DFT results

Ti2SnSiO8 (Pmmm, #47), at 4 GPa / DFT-PBEsol / CBM effective mass: 0.81 m_e
SmSI-type HfNCl, +0.5% biaxial strain in the (0001) plane / PBE+D3(BJ) / lattice constant a: 3.582 Å / lattice constant c: 27.46 Å / density ρ: 7.443 g/cc / avg. NN distance rNN: 2.322 Å / shortest Cl–neighbor distance in the first coordination shell: 2.738 Å / longest Cl–neighbour distance in the first coordination sphere: 3.043 Å [observed: unstrained HfNCl (beta (SmSI-type), R-3m): a = 3.58, c = 27.71 Å (hexagonal setting, powder XRD)]
indium gallium aluminum arsenide (InGaAlAs3) (P3m1, #156) / revTPSS / enthalpy of formation: -0.28 eV per atom
L12 FePd3 / AM05 / net magnetic moment μ: 1.09 Bohr magnetons per atom [observed: saturation moment per atom 1.09 μB (Cu3Au type, 0 K, ordered state)]
TaNbSb2O10 (Pm, #6), -2.4% biaxial strain in the (001) plane / DFT-PBEsol / volume per atom: 13.2 A^3/atom
Al3AsSb2 (Imm2, #44) / revPBE / enthalpy of formation: -0.30 eV per atom
SrTiNi2Bi2 (R3m) / DFT-PBEsol / volume per atom: 22.0 A^3/atom
gallium aluminum arsenide (Ga2AlAs3) (P-4m2, #115) / DFT-PBEsol / CBM effective mass: 0.05 m_e